First-principles data

Q: What does r²SCAN give for a WTaSi₄(101) slab [P4/mmm]?
A: The work function φ is 5.04 eV.

Task: estimate the HSE result for Ti₈Ga₈O₂₇S [P1].
Answer: theoretical energy gap including spin-orbit interaction 3.66 eV, mass per unit volume 4.44 g cm⁻³ and energy relative to competing phases 80 meV/atom

Q: What does r²SCAN give for PtLu [Pm3̄m]?
A: The mass per unit volume is 15.57 g cm⁻³, the energy relative to competing phases is 46 meV/atom, the cohesion energy is 6.34 eV atom⁻¹ and the density of states at the Fermi energy is 0.48 per eV per atom.

Task: estimate the r²SCAN result for tetragonal CrB (remark: the magnetic order is undecided).
Answer: largest local moment 0.45 Bohr magnetons, magnetisation μ0M 0.00 T, absolute value of the spin polarization at EF 0.00 % and lowest energy among non-FM spin configurations, referenced to FM -2 meV per magnetic atom

Q: What does r2SCAN+rVV10 give for HgZn3O4 [I-4m2]?
A: The volume per atom is 13.8 A^3/atom.

Experimentally, Pb2TeO5 (C2/c) has a volume of 14.66 Å³/atom (diffraction).
Task: estimate the r2SCAN+rVV10 result for Pb₂TeO₅ [C2/c].
Answer: volume per atom 14.6 A^3/atom

Task: estimate the r2SCAN+D4 result for AlH₃SiCO₃ [R3̄].
Answer: volume per atom 10.5 A^3/atom

Q: What does r²SCAN give for Hf₅RbN₆ [P6̄m2]?
A: The mass per unit volume is 11.33 g cm⁻³, the energy relative to competing phases is 28 meV/atom, the cohesion energy is 6.82 eV atom⁻¹ and the density of states at the Fermi energy is 0.16 per eV per atom.